HSE06 hybrid DFT run on CsMnBiCl6 (P312), (11-20) surface, 6.8 Å film finished: total magnetic moment per atom = 0.6 Bohr magnetons per atom
DFT-LDA run on W2B3 (Imm2), neutral W vacancy (8-fold site), 25-atom cell, B-rich (remark: doubtful: it includes the strain energy of another functional's geometry) finished: formation enthalpy = 3.2 eV
HSE06 hybrid DFT run on orthorhombic AlMoVNb (No. 40) finished: density of electronic states g(E) within roughly 0.4 eV on either side of the Fermi level = 0.787 states/eV per atom
HISS run on tetragonal YLa2Mg (No. 119), (100) surface, 4.9 Å thick finished: density of electronic states g(E) within roughly 0.2 eV on either side of the Fermi level = 1.038 states/eV per atom
DFT (PBEsol) run on Ba2Pd4CuSn3 (P-4m2), Cs substituting for Ba, 1 in 8 finished: ΔE_sub = 2.4 eV
r2SCAN meta-GGA run on monoclinic Cu2SbTe3 (No. 9), (010) surface, 22.0 Å thick finished: density of electronic states g(E) within roughly 0.2 eV on either side of the Fermi level = 0.511 states/eV per atom
r²SCAN+rVV10 run on LaYSc6 (P-6m2) finished: ΔH_f = 0.0 eV atom⁻¹
HSE06 hybrid DFT run on Sr3Cr2O8 (C2), neutral Sr vacancy (8-fold site), 26-atom cell finished: computed occupied-unoccupied gap = 2.250 eV, total spin magnetic moment of the cell = 2 Bohr magnetons, largest local spin magnetic moment μ_spin = 0.830 Bohr magnetons
DFT (PBEsol) run on orthorhombic ordered In0.75Al0.25P0.5Sb0.5 (No. 38) finished: Voigt–Reuss–Hill shear modulus = 26.14 GPa, Hill Young's modulus E_H = 67.78 GPa, Poisson's ratio (Hill) = 0.297, estimated Vickers hardness (empirical correlation) = 3.946 GPa
r2SCAN meta-GGA run on MnInI3, (110) film, thickness ≈ 8 Å, indices referred to the ordered cell, Br substituted for the outermost I finished: largest local spin magnetic moment μ_spin = 4.400 Bohr magnetons
DFT (PBEsol) run on rhombohedral ThNF (No. 166), (10-10) surface, 4.6 Å thick finished: EA = 2.7 eV
SOGGA run on tetragonal Hf2Ge (No. 140), substitutional niobium impurity at the hafnium site, site fraction 1/16 (remark: doubtful: it includes the strain energy of another functional's geometry) finished: ΔE_sub = 0.3 eV
PET-OMat-S (machine-learned potential) run on orthorhombic Ru3Mn (No. 59) finished: Voigt–Reuss–Hill shear modulus = 151.6 GPa, Hill Young's modulus E_H = 373.4 GPa, Poisson's ratio (Hill) = 0.232, polycrystalline longitudinal elastic wave velocity v_l = 6.192 km s⁻¹, polycrystalline transverse sound velocity = 3.659 km s⁻¹, θ_D^el = 511.5 K
rev-vdW-DF2 run on triclinic SnPb7Se8 (No. 2), neutral lead vacancy defect (site 2 of 4), 32-atom supercell, elemental reference states finished: formation enthalpy = 2.1 eV
r2SCAN meta-GGA run on tetragonal GaZn3Pd4Ba2 (No. 115), neutral zinc-on-palladium antisite (site 3 of 3), 30-atom supercell finished: density of electronic states g(E) within roughly 0.4 eV on either side of the Fermi level = 0.443 states/eV per atom
MN15-L run on monoclinic CaH4O2BrCl (No. 8) finished: computed band gap = 4.4 eV
DFT (PBEsol) run on rhombohedral CuNiBa2 (No. 160), neutral copper-on-nickel antisite, 28-atom supercell, elemental reference states finished: formation enthalpy = -0.1 eV
MACE-MPA-0 (machine-learned potential) run on V3Rh (Pm-3n) finished: V/N = 13 Å³ per atom; vs experiment: volume 13.54 Å³/atom (diffraction)
PET-OMAD-S (machine-learned potential) run on monoclinic AuKI4 (No. 14) finished: ΔH_f = -0.7 eV atom⁻¹
HISS run on cubic InNi3 (No. 221), substitutional gallium impurity at the indium site, site fraction 1/8 (remark: doubtful: the cell isn't fully relaxed) finished: density of electronic states g(E) within roughly 0.4 eV on either side of the Fermi level = 0.328 states/eV per atom, spin polarisation near the Fermi level = -31.98 %, total spin magnetic moment of the cell = 13.23 Bohr magnetons, largest local spin magnetic moment μ_spin = 0.629 Bohr magnetons
rVV10 run on 4H-AgI, sheet, number of layers: 2 finished: EA = 4.3 eV
DFT (PBEsol) run on tetragonal AlCuSe2 (No. 84), (101) surface, 16.7 Å thick finished: ionization potential (IP) = 5.7 eV
HSE06 hybrid DFT run on Ge11Si5 (P1), As substituting for Ge (site 1 of 11), 1 in 44 (remark: doubtful) finished: ΔE_sub = 0.8 eV
HSE06 hybrid DFT run on tetragonal WMnCu6Se8 (No. 115), neutral selenium-on-copper antisite (site 2 of 3), 32-atom supercell, elemental reference states (remark: doubtful: it includes the strain energy of another functional's geometry) finished: formation enthalpy = 1.4 eV
AM05 run on tetragonal Mg3Si2 (No. 127) (remark: doubtful: it includes the strain energy of another functional's geometry) finished: ΔH_f = -0.1 eV atom⁻¹
r2SCAN meta-GGA run on tetragonal ZnCo2Ge (No. 123), substitutional nickel impurity at the cobalt site, site fraction 1/16 finished: a = 2.849 Å, c-axis lattice parameter = 5.746 Å, mean dopant–neighbour distance over the 14 closest atoms = 2.642 Å, ΔV_atom/V_atom = 1.539 %
HSE06 hybrid DFT run on Sc4TiIn5 (P4/mmm) finished: total magnetic moment per atom = 0.3 Bohr magnetons per atom
WC run on monoclinic In3Ag2Au3 (No. 12), substitutional magnesium impurity at the indium site (next to 4 Ag and 6 Au), site fraction 1/9 finished: density of electronic states g(E) within roughly 0.4 eV on either side of the Fermi level = 0.291 states/eV per atom
DFT-LDA run on rhombohedral GeAs2Te4 (No. 166), substitutional rhenium impurity at the germanium site, site fraction 1/4 finished: computed occupied-unoccupied gap = 0.000 eV
rVV10 run on monoclinic TiHf2S5Se (No. 8), sheet, number of layers: 2 finished: ionization potential (IP) = 6.1 eV
DFT-LDA run on triclinic Ba2Se3 (No. 2), (001) surface, 19.5 Å thick finished: ionization potential (IP) = 4.3 eV
r²SCAN+rVV10 run on hexagonal PdTiGe (No. 186), (11-20) surface, 8.4 Å thick finished: work function Φ = 4.4 eV